GFN1-xTB (tight binding) gives Mo$_4$S$_6$SeTe (Pm) (remark: doubtful: it relaxed to a cell whose proportions differ from the given one's by over 8%) a theoretical smallest direct gap of 0.926 eV.

GW (G0W0 from PBE) predicts that ScInN$_2$ (R$\bar{3}$m) (biaxial ε$_∥$ = +1.5%, (0001) plane) has a theoretical smallest direct gap of 3.030 eV.

DFT-LDA predicts that Rb$_2$CaZnF$_6$ (P4/mmm) has a theoretical smallest direct gap of 5.619 eV.

TPSS predicts that B6N5P (R32) has a theoretical smallest direct gap of 2.058 eV.

HSE06@PBE predicts that GaAlSb$_2$ (R3m) (-1.5% strain applied along the [0001] axis) has a theoretical smallest direct gap of 0.718 eV.

r2SCAN meta-GGA gives β-tridymite silicon dioxide (P6$_3$/mmc) (+1.6% strain applied along the [0001] axis) a theoretical smallest direct gap of 5.872 eV. When unstrained SiO2 (P42/mnm) is measured, the optical gap is 8.75 eV (single crystal, 290 K, optical absorption threshold).

B3LYP gives HZO (P$\bar{4}$m2) (-1% strain applied along the [001] axis) a theoretical smallest direct gap of 6.255 eV.

PBE0@PBE predicts that Ba$_2$ZrPbO$_6$ (P4/mmm) (+1.5% strain applied along the [001] axis) has a theoretical smallest direct gap of 2.757 eV.

r2SCAN+rVV10 gives GaAlAs$_2$ (P3m1) ((0001) in-plane biaxial strain of +1.5%, no out-of-plane cell relaxation) a theoretical smallest direct gap of 1.052 eV.

HSEsol gives Hf$_3$GeO$_8$ (Cm) a theoretical smallest direct gap of 4.972 eV.

revPBE gives GaScN$_2$ (C2/m) a theoretical smallest direct gap of 1.437 eV.

optB88-vdW predicts that Hf$_2$ZrSiO$_8$ (P$\bar{4}$m2) (same cell size and shape as Hf$_2$ZrTiO$_8$) has a theoretical smallest direct gap of 1.570 eV.

HSEsol predicts that ZrTi$_3$O$_8$ (P2) (under 10 GPa pressure) has a theoretical smallest direct gap of 4.522 eV.

rSCAN predicts that PbSi$_5$N$_8$ (F$\bar{4}$3m) has a theoretical smallest direct gap of 2.813 eV.

rev-vdW-DF2 gives Sn$_5$MgO$_6$ (P4mm) a theoretical smallest direct gap of 1.521 eV.

DFT-LDA predicts that Sc$_5$AlN$_6$ (C2/m) (+1.5% strain applied along the [100] axis) (remark: doubtful: the gap is so narrow that the bands may be crossed or inverted) has a theoretical smallest direct gap of 0.572 eV.

GGA-PBEsol gives a sheet of ZnO a theoretical smallest direct gap of 3.534 eV.

GW (G0W0 from PBE) predicts that In$_3$P$_2$As (P3m1) has a theoretical smallest direct gap of 0.660 eV.

GGA-PBEsol predicts that WMoO4 (P-6m2) (-3% biaxial strain in the (0001) plane, other dimensions held) has a theoretical smallest direct gap of 1.481 eV.

GW (G0W0 from PBE) gives cubic perovskite potassium tantalum oxide a theoretical smallest direct gap of 3.864 eV. Experimentally, it has a smallest direct gap of 4.15 eV (295 K, spectroscopic ellipsometry).

GGA-PBEsol predicts that LaYTa$_2$O$_8$ (P2) has a theoretical smallest direct gap of 4.123 eV.

HSE06 hybrid DFT predicts that A-type yttrium(III) oxide has a theoretical smallest direct gap of 6.190 eV. In the lab, Y2O3 (Ia-3) shows a band gap of 5.6 eV (approximate).

r2SCAN0 predicts that beta-lithium gallium oxide has a theoretical smallest direct gap of 6.138 eV. When it is measured, the optical gap is 5.6 eV (at an unstated temperature, on a sample made by ion exchange).

HSE06@PBE gives TaNbO5 (Pm) (at 6 GPa) a theoretical smallest direct gap of 4.614 eV.

GFN1-xTB (tight binding) gives WMoS$_2$Se$_2$ (P3m1) (remark: doubtful: the gap is so narrow that the bands may be crossed or inverted) a theoretical smallest direct gap of 0.318 eV. When WMoS2Se2 (alloy, P63/mmc) is measured, the optical gap is 1.74 eV (nanostructure, UV-Vis absorbance).

PBE0 gives InGaAlN$_3$ (Cc) (+1.6% [010] uniaxial strain, lateral dimensions fixed) a theoretical smallest direct gap of 3.303 eV.

HSEsol predicts that Hf$_2$ZrGeO$_8$ (Cmmm) has a theoretical smallest direct gap of 4.053 eV.

DFT-LDA predicts that NaLiB$_2$F$_8$ (Amm2) has a theoretical smallest direct gap of 8.082 eV.

GLLB-SC gives Sc8AlInN10 (P4/m) (+4.5% shear strain between [110] and [001]) a theoretical smallest direct gap of 1.919 eV.

GGA-PBE predicts that alpha-sodium disulfide (biaxial ε$_∥$ = -2%, (0001) plane) has a theoretical smallest direct gap of 1.605 eV.

HSE06 hybrid DFT gives TlCuZrN$_2$ (P$\bar{4}$m2) (same cell size and shape as TlCuTiN$_2$) a theoretical smallest direct gap of 0.637 eV.

GW (G0W0 from PBE) predicts that w-boron nitride (P6$_3$mc) (biaxial ε$_∥$ = +1%, (10$\bar{1}$0) plane) has a theoretical smallest direct gap of 10.11 eV. As measured, BN (hexagonal layered, P63/mmc) has a smallest direct gap of 6.36 eV (film, 300 K, photocurrent excitation spectroscopy).